First-principles data

When Ti2Pb2O5 (P4/mmm) is calculated with hybrid DFT (HSE06), the calculated energy band gap is 0.00 eV.
When NbTaO5 (Pm) (biaxially strained by +2.4% in the (001) plane, cell otherwise fixed) is calculated with hybrid DFT (HSE06), the calculated energy band gap is 2.76 eV.
We ran optPBE-vdW on CoOs3V4 (P4/mmm) and found that its calculated energy band gap is 0.00 eV.
When CoP2 (Pa-3) is calculated with WC, the calculated energy band gap is 0.00 eV. Experimentally, CoP2 (P21/c) has a band gap of 0.34 eV (powder, temperature dependence of resistivity).
We ran hybrid DFT (HSE06) on SnRhTe (P2_1/c) (biaxially strained by +3% in the (010) plane, cell otherwise fixed) and found that its calculated energy band gap is 0.54 eV.
When TiZr2S2Se4 (P3m1) ((0001)-plane biaxial strain: -2%) is calculated with r²SCAN+D3(BJ), the calculated energy band gap is 0.00 eV.
When Li2HgSnS2Se2 (Fmm2) is calculated with QSGW, the calculated energy band gap is 2.65 eV.
When Hf3Zr3PtNi (R3) is calculated with DFT (LDA), the calculated energy band gap is 0.00 eV.
We ran r²SCANh on BaNb6O16 (Amm2) and found that its calculated energy band gap is 2.91 eV.
When Al4Ag2PtIr (P4mm) (+1.5% [100] uniaxial strain) is calculated with DFT-PBEsol, the calculated energy band gap is 0.00 eV.
When NiW3Ti2 (C2) is calculated with hybrid DFT (HSE06), the calculated energy band gap is 0.00 eV.
We ran DFT (LDA) on Pd2Pt3Fe2 (C2/m) (magnetic configuration: parallel) and found that its calculated energy band gap is 0.00 eV.